Computed values

| Compound | Symmetry | Method | Calculated VBM–CBM gap [eV] | experiment |
|---|---|---|---|---|
| K2VSbSe2S3 | Pnma | an optimally tuned hybrid with spin-orbit coupling | 2.93 | - |
| LiAlO2 | P41212 | DD-r²SCANH | 8.89 | - |
| Cd₂PbS₃ | #164 | DFT-r2SCAN | 0.96 | - |
| Mg₂Se₄Sn | #65 | DFT-HSE06 | 1.11 | - |
| KGa3O5 | P212121 | DFT-HSE06 | 4.27 | - |
| IrSi₂ | #12 | DFT-HSE06 | 0.00 | - |
| ordered W₀.₅Mo₀.₅O₃ | #14 | DFT-HSE06 | 2.87 | - |
| AlO₁₀RbTh₂Ti₂ | #14 | DFT-HSE06 | 4.83 | - |
| AlGeTe | #156 | r²SCAN+rVV10 | 0.90 | - |
| Rb2LiPtF5 | P4/mmm | r²SCAN+rVV10 | 3.01 | - |
| Al₂N₄Sn₃Ti₈ | #6 | DFT-r2SCAN | 0.00 | - |
| BS₄W | #1 | HSE06+D3 | 1.84 | - |
| FNZn₂ | #122 | DFT-HSE06 | 2.35 | FNZn2 (phase not stated): band gap 2.8 eV |
| CeO₁₆ThTi₆ | #8 | DFT-HSE06 | 3.13 | - |
| ZnInAlO4 | P2/m | DFT-HSE06 | 3.51 | - |
| Ce₇O₂₄Pa₂Pt₂Y₂ | #44 | DFT-HSE06 | 2.12 | - |
| Ca4Be3(SeO4)F12 | P-4m2 | r²SCAN+rVV10 | 5.94 | - |
| YTh2GeSi4 | Cmcm | DFT-HSE06 | 0.00 | - |
| CsSi | #15 | an optimally tuned hybrid with spin-orbit coupling | 2.53 | - |
| AgAl₂₇Sn₁₄Te₁₄ | #1 | HSEsol | 0.85 | - |
| LiGaSe2 | P3m1 | DFT-HSE06 | 0.99 | LiGaSe2 (Pna21): band gap 3.65 eV (single crystal, 298 K) |
| As₂O₁₃Zr₄ | #5 | DFT-HSE06 | 5.27 | - |
| FNaNbO₆TiY | #91 | DFT-HSE06 | 4.54 | - |
| As₂K₂MgZn | #72 | DD-r²SCANH with spin-orbit coupling | 2.05 | - |
| AuGa₇Gd₈O₂₄ | #2 | DFT-HSE06 | 2.53 | - |
| AgGe₄Lu₇O₂₀ | #1 | DFT-HSE06 | 1.90 | - |
| Al₅NiTi | #123 | DFT-r2SCAN | 0.00 | - |
| O₅SbTa | #9 | DFT-r2SCAN | 3.08 | - |
| BiCe₈O₂₄Th₃ | #156 | DFT-r2SCAN | 0.22 | - |
| Cu₂GeNi | #59 | DFT-HSE06 | 0.00 | - |
| Ag3AsO4 | P-43n | DFT-HSE06 | 1.25 | optical gap 1.55 eV (from a Tauc plot for direct transitions, at an unstated temperature, by diffuse reflectance, on a powder) |
| Al₆Ba₄O₁₂Te | #217 | DFT-HSE06 | 3.73 | - |